* tetragonal ZrO2, +4.5% shear strain between [100] and [001]: DFT-HSE06 calculated min. direct gap 5.796 eV; vs measured: ZrO2 (tetragonal, P42/nmc): smallest direct gap 5.87 eV (film, nanostructure, 5 nm layers in Al2O3 nanolaminate, Al2O3 absorption subtracted, optical transmission and reflection)
* orthorhombic PbSi5C6 in Pmm2: DFT-PBEsol mean atomic volume 11.4 Å³/atom
* trigonal Mo3SnS6Se2 in P3m1: rVV10 (remark: without LO-TO splitting) highest-frequency Γ mode without LO–TO splitting 414 cm^-1
* monoclinic Cu2Al2Se3S in C2: DFT-HSE06 formation energy per atom -0.85 eV/atom
* monoclinic Mg6Ga3SiGe2 in C2: AM05 (remark: doubtful: it includes the strain energy of another functional's geometry) energy of mixing ΔE_mix (reference states: Mg2GaSi and Mg2GaGe, both in space group Amm2) 0.228 meV atom⁻¹
* trigonal Rh2In3 intermetallic in P-3m1, -2.4% uniaxial strain along [0001]: HISS (remark: without LO-TO splitting) highest-frequency Γ mode without LO–TO splitting 222 cm^-1
* orthorhombic SnP3 (tin phosphide) in Pmm2: WC density of states N(E) averaged over approximately EF ± 0.2 eV 0.375 states/eV per atom
* trigonal Si5Ge in P3m1: RPA@r2SCAN formation energy per atom 0.00 eV/atom
* tetragonal KAgC2 (potassium silver carbide) in P4/mmm, -2.25% biaxial strain in the (110) plane, other dimensions held: DFT (LDA) frequency of the lowest Γ-point optical mode (negative values denote imaginary frequencies) 63.11 cm^-1
* trigonal TiTa2Si2C5 in P3m1: r2SCAN-L mean atomic volume 12.4 Å³/atom
* WFe2 in Fd-3m: DFT-HSE06 (remark: without LO-TO splitting) highest-frequency Γ mode without LO–TO splitting 442 cm^-1
* cubic Cd2Y intermetallic in Fd-3m: MS2 density of states N(E) averaged over approximately EF ± 0.2 eV 0.931 states/eV per atom
* Ga4Te5Se in P1: DFT-r2SCAN formation energy per atom -0.45 eV/atom
* tetragonal ZnYSn2 intermetallic in P4/mmm: DFT-PBEsol elastic stiffness coefficient c13 50.95 GPa, elastic stiffness coefficient c33 106.7 GPa, elastic stiffness coefficient c44 28.59 GPa, polarization-averaged intraband plasma energy 6.994 eV, intraband plasma frequency ωp (E ∥ ab) 7.212 eV, intraband plasma energy for polarisation parallel to the c axis 6.538 eV
* Sc6GaN7 in I4/mmm: PET-OMAD-S (machine-learned potential) compression modulus 192 GPa
* tetragonal BeZnSnPbAs4 in I-4: DFT-HSE06 calculated band gap Eg 0.43 eV
* hexagonal close-packed Ni, +3% shear strain between [1-100] and [11-20]: DFT-r2SCAN mean nearest-neighbour (NN) spacing 2.411 Å, distance from nickel to the closest atom in its first coordination shell 2.411 Å, longest Ni–X distance (X = first-shell neighbor) 2.485 Å
* monoclinic GaAlBiSb (gallium aluminum bismuth antimonide) in Cc, +1.5% shear strain between [001] and [010]: PET-OMat-S (machine-learned potential) frequency of the lowest Γ-point optical mode (negative values denote imaginary frequencies) 42.80 cm^-1
* monoclinic HfTiSe4 (hafnium titanium selenide) in P2/m, -2% biaxial strain in the (100) plane: TM calculated band gap Eg 0.00 eV
* scheelite ScVO4, +0.75% biaxial strain in the (001) plane: SG4 elastic strain energy 1.039 meV atom⁻¹, average in-plane stress (σxx + σyy)/2 (tensile > 0) 2.431 GPa
* IrCu2Al3 in P-3m1: PET-MAD-S 1.6 (machine-learned potential) G_Hill 63.67 GPa, Hill-averaged Young's modulus 166.8 GPa, elastic stiffness coefficient c11 258.9 GPa, elastic stiffness coefficient c12 108.1 GPa, elastic stiffness coefficient c13 68.46 GPa, elastic stiffness coefficient c33 309.5 GPa
* tetragonal YInAl2N4 (yttrium indium aluminum nitride) in I-4, +1.5% biaxial strain in the (001) plane: DFT-HSE06 calculated band gap Eg 2.97 eV
* rhombohedral MnHfO3 (manganese hafnium oxide) in R-3: DFT-r2SCAN frequency of the lowest Γ-point optical mode (negative values denote imaginary frequencies) 117.3 cm^-1
* rhombohedral GaSiP in R3m: DFT-PBEsol formation energy per atom -0.25 eV/atom
* orthorhombic Ba2ZnO3 (barium zinc oxide) in Immm: DFT (LDA) calculated band gap Eg 1.90 eV
* trigonal TiSn2O6 (titanium tin oxide) in P-31m, on the lattice of ZrSn2O6: DFT-HSE06 (remark: without LO-TO splitting) highest-frequency Γ mode without LO–TO splitting 645 cm^-1
* LaYO3 in P-3m1, +1% uniaxial strain along [0001]: DFT-PBEsol mean atomic volume 14.7 Å³/atom
* orthorhombic LaSi2Ge3 in Imm2: DFT-PBEsol polycrystalline P-wave velocity 4.990 km/s, S-wave velocity of the polycrystalline material 2.865 km/s, Debye temperature ΘD from the average sound velocity 351.6 K
* cubic Sr2InTaO6 (strontium indium tantalum oxide) in Fm-3m, on the lattice of Sr2FeTaO6: GW (G0W0 from r2SCAN) calculated min. direct gap 6.691 eV; vs measured: unstrained Sr2InTaO6 (P21/c): band gap 3.84 eV (powder, diffuse reflectance)
* hexagonal Zr3RhSi3Ge2 in P-62m, on the lattice of Zr3RhGa3Ge2: DFT-r2SCAN mean nearest-neighbour (NN) spacing 2.638 Å, average Si-site bond length (12 nearest neighbors) 2.896 Å
* orthorhombic Nb4MoSi (niobium molybdenum silicide) in Cmmm: DFT-PBEsol formation energy per atom -0.19 eV/atom
* Nb2Co in I4/mcm: DFT-PBEsol ρλ along the c-axis 11.71 10⁻¹⁶ Ω m²